Calculated properties

BaFeO<sub>3</sub> (No. 194), +4.5% shear strain between [1-100] and [11-20]; SevenNet-0 (machine-learned potential); total energy per atom referenced to zero strain: 3.051 meV/atom; shear stress: 1.496 GPa
SnSi<sub>2</sub>Ge<sub>3</sub> (No. 21), -1% biaxial strain in the (001) plane; HSE06@PBE; calculated min. direct gap: 0.814 eV
MgCoO<sub>2</sub> (No. 156); GGA-PBE (remark: not the ground state); total magnetic moment per atom: 0.7 μB/atom
CdZn<sub>5</sub>S<sub>6</sub> (No. 156), +3% biaxial strain in the (0001) plane, other dimensions held; Stillinger-Weber (force field); total energy per atom referenced to zero strain: 21.28 meV/atom; half-trace of the in-plane stress tensor (compression negative): 5.445 GPa
ScZnAlO<sub>4</sub> (No. 160), +1.5% biaxial strain in the (0001) plane, other dimensions held; LDA; electron effective mass m*: 0.41 m_0
Ga<sub>3</sub>AlN<sub>3</sub>P (No. 156), +3% shear strain between [11-20] and [1-100]; PBE+D3; electronic DOS in a window of about ±0.4 eV centered on the Fermi energy: 0.059 states/eV per atom
InAlPAs (No. 160), +1% biaxial strain in the (0001) plane; GGA-PBEsol; total energy per atom referenced to zero strain: 2.107 meV/atom; half-trace of the in-plane stress tensor (compression negative): 1.385 GPa
tetragonal zirconia; GGA-PBE; formation energy from the elements: -3.4 eV/atom [experiment: ZrO2 (P21/c): formation enthalpy -1097 kJ/mol (298 K, NIST-JANAF thermochemical tables)]
CaMgPCl (No. 160); PBE+D3; calculated min. direct gap: 2.026 eV
Ta<sub>2</sub>Nb<sub>4</sub>C<sub>3</sub>N<sub>3</sub> (No. 156); vdW-DF; electronic DOS in a window of about ±0.4 eV centered on the Fermi energy: 0.408 states/eV per atom
SnReS<sub>2</sub>Se<sub>2</sub>, two-dimensional (2D) nanosheet; LDA; electronic DOS in a window of about ±0.2 eV centered on the Fermi energy: 0.235 states/eV per atom
rock-salt LuTe (Fm-3m); GGA-PBEsol; a-axis length: 5.948 angstrom; volumetric mass density: 9.549 g cm⁻³; mean NN distance: 2.974 angstrom; minimum nearest-neighbour distance for Lu: 2.974 angstrom [experiment: a = 5.961 Å (diffraction)]
MnFeNi6 (P4/mmm), -0.5% biaxial strain in the (001) plane; GGA-PBE; volume: 11 Å^3/atom
RuCo (No. 166); r²SCAN (remark: not the ground state; doubtful); formation energy from the elements: 0.2 eV/atom
Ag<sub>5</sub>Cu<sub>2</sub>Al<sub>5</sub> (No. 156), +1.5% shear strain between [1-100] and [11-20]; optB88-vdW (remark: doubtful); electronic DOS in a window of about ±0.4 eV centered on the Fermi energy: 0.346 states/eV per atom; total energy per atom referenced to zero strain: 0.051 meV/atom
L1₁-ordered PtCu; GGA-PBEsol; average Fermi velocity: 7.219 10⁵ m/s